Simulation summary

Within DFT (r2SCAN), hexagonal MgPd6Si4 (space group P-6m2) is found to have a modulus of rigidity of 41 GPa and a Young's modulus of elasticity of 113 GPa.

Within DFT (r2SCAN), a cubic GdRh2(110) slab (space group Fd-3m) is found to have an E_surf of 1.84 J/m2.

Within DFT (r2SCAN), orthorhombic Zr3NiP2 (space group Pnma) is found to have an enthalpy of formation of -1.24 eV/atom.

Within DFT (r2SCAN), rhombohedral ordered ErGa0.5Al1.5 (space group R-3m) is found to have a bulk modulus K of 89 GPa.

triclinic Ga3Re(NO2)4(NO3)16 (space group P1) was studied in r2SCAN+rVV10 (remark: the magnetic order is undecided), where its site magnetic moment (max.) equals 0.49 Bohr magnetons and its magnetisation μ0M equals 0.02 T.

monoclinic ordered Sb2Te2.5Se0.5 (space group P2/m) was studied in hybrid DFT (HSE06) (remark: without spin-orbit coupling), where its theoretical electronic band gap equals 0.35 eV.

Within DFT (r2SCAN), cubic Hf2MoTl (space group Fm-3m) is found to have an enthalpy of formation of 0.05 eV/atom.

monoclinic Ti8C3N2 (space group C2/m) was studied in DFT (PBEsol), where its net magnetic moment μ equals 0.00 μB/atom.

Ba3Au8 (space group Immm) was studied in DFT (r2SCAN), where its net magnetic moment μ equals 0.00 μB/atom.

a cubic HfRh(211) slab (space group Pm-3m) was studied in DFT (r2SCAN), where its WF equals 3.80 eV.

monoclinic Y5SiTe4 (space group C2/m) was studied in r2SCAN+rVV10, where its net magnetic moment μ equals 0.00 μB/atom.

an orthorhombic YTl2(010) slab (space group Cmmm) (sites: 1) was studied in RPA, on RPBE's structures, where its O adsorption energy (RPA) equals -2.60 eV.

Within r2SCAN+rVV10, against HSE06's band edges, interstitial Al in As2Te2Se (space group R-3m) (remark: relaxed again to a volume 8% larger than its try's) is found to have a trap depth of the deepest defect level, relative to the nearest band edge of 0.21 eV.

cubic MgAg (space group Pm-3m) was studied in DFT (LDA), where its theoretical density equals 6.48 g/cc, its energy relative to competing phases equals -35 meV per atom and its total density of states (TDOS) at EF equals 0.28 per eV per atom. In the lab, it shows a density of 6.07 g/cm³ (beta', single crystal, 200 K).

Within hybrid DFT (HSE06), tetragonal Cs2NbSCl5 (space group I4mm) is found to have a theoretical electronic band gap of 3.00 eV.

cubic Dy3In5O12 (space group Ia-3d) was studied in derived from HSE06+D3, and from the study of self-trapping (r2SCAN, with the carrier's self-interaction removed), with any spin-orbit correction (remark: 4f levels left out), where its theoretical conduction band minimum relative to the small hole polaron level, with any spin-orbit correction to Eg equals 2.09 eV.

monoclinic CoNi3Ge4 (space group Pm) was studied in DFT (r2SCAN), where its modulus of rigidity equals 74 GPa and its Young's modulus of elasticity equals 191 GPa.

Within DFT (r2SCAN), orthorhombic ordered Ta0.75Nb0.25C (space group Cmmm) is found to have a theoretical electronic band gap of 0.00 eV.

C40 NbSi2 (space group P6422) was studied in DFT (r2SCAN), where its bulk modulus K equals 184 GPa. As measured, it has a bulk modulus of 191.5 GPa (single crystal, resonant ultrasound spectroscopy).

YWB4 (space group Pbam) was studied in r2SCAN+rVV10, with faces that a learned potential relaxed and DFT didn't, where its 5 nm particle formation energy from slabs optimized with a machine learning potential rather than DFT equals -0.406 eV/atom.

orthorhombic LaAuTe2 (space group Pbcm) was studied in r2SCAN+rVV10, where its volume equals 29.2 A^3/atom.

cubic Y8CrNi8Bi7 (space group F-43m) was studied in hybrid DFT (HSE06), where its theoretical electronic band gap equals 0.00 eV.

Within r2SCAN+rVV10, tetragonal LaZnSbO (space group P4/nmm) is found to have a net magnetic moment μ of 0.00 μB/atom.

a cubic Mg6TiO8(210) slab (space group Fm-3m) was studied in DFT (r2SCAN), where its E_surf equals 1.71 J/m2.